Calculated properties

crystal	space group	system	theory	remark	result	experiment
ordered W$_{0.25}$Mo$_{0.75}$	P2/m, #10	point defect V$_{W}$ (q = 0), cell size N$_{atoms}$ = 32	r2SCAN+SOC	-	density of states within about 0.4 eV of the Fermi level 0.553 states/eV per atom	-
VHfO$_4$	P2/c, #13	-	HSE	-	energy of formation -3.10 eV per atom	-
PtPd6Cu	Fm-3m	neutral Pd vacancy, 32-atom cell, from the pure elements	r²SCAN	doubtful	defect formation energy 1.18 eV	-
Rb2HOBr	P21/m	(010) surface, 11.0 Å film	GGA-PBEsol	-	surface energy 0.23 J/m²	-
Ni$_4$LaSi	Cmmm, #65	-	r²SCAN	-	lattice constant a 5.213 Å; lattice constant b 8.231 Å; lattice constant c 3.953 Å	-
MnTiO$_4$	P2/c, #13	(001) surface, film thickness 7.3 Å	HSE	not the ground state	net moment 0.50 μB per atom	-
Ag$_3$Au	I4/mmm, #139	point defect V$_{Ag}$ (q = 0) (site 2 of 2), 32-site supercell, μ_Au at the Au-rich limit	PET-OMAD-S (machine-learned potential)	-	defect formation energy 0.90 eV	-
MoTe$_2$	-	point defect Al$_{Mo}$ in a sheet, dopant: Al, 25%	GGA-PBEsol	doubtful	work function 4.70 eV	-
CoCNO$_2$H$_5$Cl$_2$	C2/c, #15	-	r2SCAN+rVV10	-	largest spin moment on one atom 2.603 μB	-
NiTi$_2$	Fmmm, #69	-	EAM (force field)	-	volume 15.4 Å³ per atom	NiTi2 (Fd-3m): volume = 14.94 Å³/atom (diffraction)
InPt$_2$Sr$_2$	C2/c, #15	-	MACE-MPA-0 (machine-learned potential)	-	energy of formation -0.82 eV per atom	-
HfZrMoN3	P-6m2	Nb substituting for Zr (site 1 of 2), 1 in 8	HSE	-	density of states within about 0.4 eV of the Fermi level 0.390 states/eV per atom	-
Ag9In5	P3m1	Al substituting for In (site 2 of 5), 20% Al	r²SCAN	-	density of states within about 0.4 eV of the Fermi level 0.303 states/eV per atom	-
Ga$_4$Y	Imma, #74	-	rMS-RPBEl	doubtful: it includes the strain energy of another functional's geometry	energy of formation -0.47 eV per atom	-
Pd$_8$SbTe$_2$	C2/m, #12	(100) surface, film thickness 7.1 Å	optPBE-vdW	-	work function 4.68 eV	-
AuCo$_4$Zr	F-43m, #216	point defect V$_{Zr}$ (q = 0), cell size N$_{atoms}$ = 24	r²SCAN	-	mean outward shift of the defect site's first shell of neighbours -0.036 Å; largest shift of a host atom 0.051 Å	-
Sn$_4$Ir$_4$In$_2$Ba	I-42m, #121	-	GGA-PBEsol	-	volume 21.9 Å³ per atom	-
Al$_2$Ru	I4/mmm, #139	(001) surface, film thickness 4.2 Å	AM05	doubtful: it includes the strain energy of another functional's geometry	surface energy 2.04 J/m²	-
Nb$_2$ZrHfN$_4$	C2/m, #12	point defect F$_{N}$ (next to 2 Hf, 3 Nb and 1 Zr), dopant: F, 4.17%	GGA-PBEsol	-	density of states within about 0.4 eV of the Fermi level 0.307 states/eV per atom	-
AlCuNiIr	F-43m, #216	(110) surface, film thickness 4.1 Å	PET-OMat-S (machine-learned potential)	-	surface energy 1.82 J/m²	-
YScInAl	P4mm	neutral Sc vacancy, 32-atom cell	r2SCAN+SOC	-	density of states within about 0.4 eV of the Fermi level 0.556 states/eV per atom	-
Cs2PdHgCl6	I4/mmm	Ba substituting for Cs, 1 in 6	HSE	-	computed widest gap near the Fermi level 1.823 eV; computed gap between filled and empty levels 0.000 eV	-
Zn$_2$KRbP$_2$	P-3m1, #164	(11-20) surface, film thickness 10.1 Å	r²SCAN	-	surface energy 0.53 J/m²	-
ZrMnSrN$_3$	P2$_1$/m, #11	(001) surface, film thickness 14.6 Å	r²SCAN	-	net moment 0.43 μB per atom	-